Simulation summary

cubic intermetallic Au$_{2}$CoSn (space group Fm-3m) was studied in optB88-vdW+SOC (remark: not the ground state; doubtful), where its magnetic moment equals 0.4 μB/atom. Within DFT (r2SCAN), monoclinic intermetallic Fe$_{3}$Co$_{4}$Pd (space group Pm) ((001) in-plane biaxial strain of +1.5%) is found to have a magnetic moment of 2.0 μB/atom. Within hybrid DFT (HSE06), cubic Ba$_{2}$NbMoO$_{6}$ (barium niobium molybdenum oxide) (space group Fm-3m) (under 20 GPa) (remark: not the ground state) is found to have a magnetic moment of 0.0 μB/atom. Within DFT (r2SCAN), D88 Mn$_{5}$Ge$_{3}$ ((0001) in-plane biaxial strain of +1.2%) is found to have a magnetic moment of 1.8 μB/atom. As measured, unstrained Mn5Ge3 (D8_8, P63/mcm) has a saturation moment per atom of 1.56 μB (0 K). Within PBE0, monoclinic MnCu$_{2}$SiSSe$_{3}$ (space group Cm) is found to have a magnetic moment of 0.6 μB/atom. Ni3Fe (space group I4/mmm) (on the lattice of Ni3Al) was studied in r2SCAN+rVV10, where its magnetic moment equals 1.3 μB/atom. Measurements on unstrained Ni3Fe (Cu3Au type, Pm-3m) find a saturation moment per atom of 1.2 μB (0 K, ordered state). Within DFT (PBEsol), orthorhombic intermetallic TaMnNi$_{5}$Rh (space group Pmmm) ([010] axis strained uniaxially by +1.6%) is found to have a magnetic moment of 0.5 μB/atom. cubic intermetallic Fe$_{7}$Ru (space group Fm-3m) was studied in HSE12s, where its magnetic moment equals 3.1 μB/atom. tetragonal intermetallic FeRh$_{4}$ZnPb$_{2}$ (space group P4/mmm) was studied in HSE12, where its magnetic moment equals 0.5 μB/atom. Within optPBE-vdW, rhombohedral FeBi$_{2}$PbO$_{6}$ (iron bismuth lead oxide) (space group R3) (R3-ordered, unlike-pair fraction 29%) is found to have a magnetic moment of 0.4 μB/atom. CrFe2Al (space group F-43m) was studied in SCAN, where its magnetic moment equals 1.8 μB/atom. Measurements on CrFe2Al (L2_1, Fm-3m) find a saturation moment per atom of 0.417 μB. Within BEEF-vdW, rhombohedral Ba$_{6}$Ni$_{5}$O$_{15}$ (barium nickel oxide) (space group R32) (under 3 GPa) is found to have a magnetic moment of 0.1 μB/atom. rhombohedral Cr$_{2}$Te$_{3}$ (chromium telluride) (space group R-3) (cell parameters taken from Ti$_{2}$Te$_{3}$) was studied in MS-B86bl, where its magnetic moment equals 1.2 μB/atom. In experiments on unstrained CrTe1.5 (alloy, P-31c), the saturation moment per atom is 0.72 μB (5 K, magnetisation isotherm). Within N12, orthorhombic intermetallic Fe$_{2}$PdNi$_{5}$ (space group Pbam) ((001) in-plane biaxial strain of +1%, no out-of-plane cell relaxation) is found to have a magnetic moment of 1.1 μB/atom. Within HSE06+D3(BJ), monoclinic VH$_{4}$ (vanadium hydride) (space group C2/c) (cell parameters taken from SnH$_{4}$) is found to have a magnetic moment of 0.2 μB/atom. monoclinic Cs$_{4}$RhO$_{4}$ (cesium rhodium oxide) (space group C2/m) was studied in N12, where its magnetic moment equals 0.3 μB/atom. Within r2SCAN+rVV10, tetragonal MnTl$_{2}$SiTe$_{4}$ (space group I-42m) is found to have a magnetic moment of 0.0 μB/atom. monoclinic CrRh$_{2}$Te$_{4}$ (chromium rhodium telluride) (space group C2/m) ((100) in-plane biaxial strain of -3%, no out-of-plane cell relaxation) was studied in DFT (r2SCAN), where its magnetic moment equals 0.5 μB/atom. Within MS0, trigonal BiCo$_{2}$F$_{9}$ (bismuth cobalt fluoride) (space group P321) is found to have a magnetic moment of 0.7 μB/atom. Within DFT (r2SCAN), orthorhombic intermetallic Co$_{6}$Pt$_{2}$FeNi (space group Amm2) is found to have a magnetic moment of 1.6 μB/atom. monoclinic HfTa$_{2}$TiO$_{8}$ (hafnium tantalum titanium oxide) (space group P2/m) was studied in DFT (r2SCAN), where its magnetic moment equals 0.2 μB/atom. Mn3FeCo2Ni6 (space group Pmm2) (-1% biaxial strain in the (001) plane) was studied in HISS, where its magnetic moment equals 1.8 μB/atom. orthorhombic Li$_{2}$FeO$_{4}$ (lithium iron oxide) (space group Cmcm) was studied in mBJ (remark: not the ground state), where its magnetic moment equals 0.3 μB/atom. Within DFT (r2SCAN), orthorhombic Cu$_{2}$GaMnSe$_{4}$ (copper gallium manganese selenide) (space group Aem2) (remark: not the ground state) is found to have a magnetic moment of 0.5 μB/atom.